Simulation summary

According to DFT (r2SCAN), SnGeO4 (space group P-421m) has a Debye temperature ΘD from the average sound velocity of 639.6 K.

At the DFT-PBEsol level, marcasite RuP2 shows a Debye temperature ΘD from the average sound velocity of 655.9 K.

At the DFT (r2SCAN) level, monoclinic YSc2AlN4 (space group No. 10) shows a Debye temperature ΘD from the average sound velocity of 786.3 K.

Experiment gives SrSi2 (P4332) a Debye temperature of 380 K (polycrystal, from elastic constants, quoted from Hashimoto et al.). According to DFT-PBEsol, trigonal SrSi2 (space group No. 164) has a Debye temperature ΘD from the average sound velocity of 369.3 K.

According to r2SCAN+rVV10, trigonal Ga3P2As (space group No. 156) has a Debye temperature ΘD from the average sound velocity of 412.7 K.

According to GFN1-xTB (tight binding), monoclinic Ga5P3AsSb (space group No. 8) has a Debye temperature ΘD from the average sound velocity of 306.6 K.

According to DFT-PBE, tetragonal In2AlP3 (space group No. 119) has a Debye temperature ΘD from the average sound velocity of 343.2 K.

According to r2SCAN+D3(BJ), tetragonal YSc2GaN4 (space group No. 139) has a Debye temperature ΘD from the average sound velocity of 714.0 K.

According to GFN1-xTB (tight binding), monoclinic Al2GaP2As (space group No. 8) has a Debye temperature ΘD from the average sound velocity of 388.8 K.

At the optB88-vdW level, wurtzite SiGe (space group P63mc) shows a Debye temperature ΘD from the average sound velocity of 448.9 K.

According to DFT (LDA), trigonal ordered ZnSe0.5Te0.5 (space group No. 156) has a Debye temperature ΘD from the average sound velocity of 251.5 K.

At the MACE-MPA-0 (machine-learned potential) level, monoclinic ordered Ga0.2Al0.8Sb (space group No. 8) shows a Debye temperature ΘD from the average sound velocity of 258.1 K.

In experiments on InP (zincblende, F-43m), the Debye temperature is 420 K (273 K, calorimetric). At the DFT-PBEsol level, wurtzite InP shows a Debye temperature ΘD from the average sound velocity of 291.9 K.

According to DFT-PBE, monoclinic Cs3KAg2Sb2 (space group No. 6) has a Debye temperature ΘD from the average sound velocity of 106.5 K.

At the DFT-PBEsol level, NbCo2Ru (space group P4/mmm) shows a Debye temperature ΘD from the average sound velocity of 518.5 K.

According to MACE-MPA-0 (machine-learned potential), In4Ga2P3As3 (space group Cm) has a Debye temperature ΘD from the average sound velocity of 265.7 K.

At the DFT-PBEsol level, orthorhombic ordered Nb0.5Ta0.5Al3 (space group No. 65) shows a Debye temperature ΘD from the average sound velocity of 573.1 K.

According to DFT-PBEsol, MoAg (space group R-3m) (on the lattice of MoCu) has a Debye temperature ΘD from the average sound velocity of 377.7 K.

At the DFT-PBEsol level, trigonal Cd2BeSe3 (space group No. 156) shows a Debye temperature ΘD from the average sound velocity of 214.5 K.

At the DFT-PBEsol level, tetragonal RuCuTi2 (space group No. 123) shows a Debye temperature ΘD from the average sound velocity of 405.6 K.

According to PET-OMAD-S (machine-learned potential), orthorhombic Pb3S2Se (space group No. 63) has a Debye temperature ΘD from the average sound velocity of 193.5 K.

In experiments on CuCl (F-43m), the Debye temperature is 180 K (from elastic constants, from measured elastic constants with the piezoelectric term). According to CHGNet 0.3.0 (machine-learned potential), rock-salt CuCl has a Debye temperature ΘD from the average sound velocity of 201.4 K.

According to DFT-PBEsol, tetragonal CoGa2 (space group No. 123) has a Debye temperature ΘD from the average sound velocity of 382.0 K.

At the DFT-PBE level, InAlSb2 (space group P-4m2) shows a Debye temperature ΘD from the average sound velocity of 230.3 K.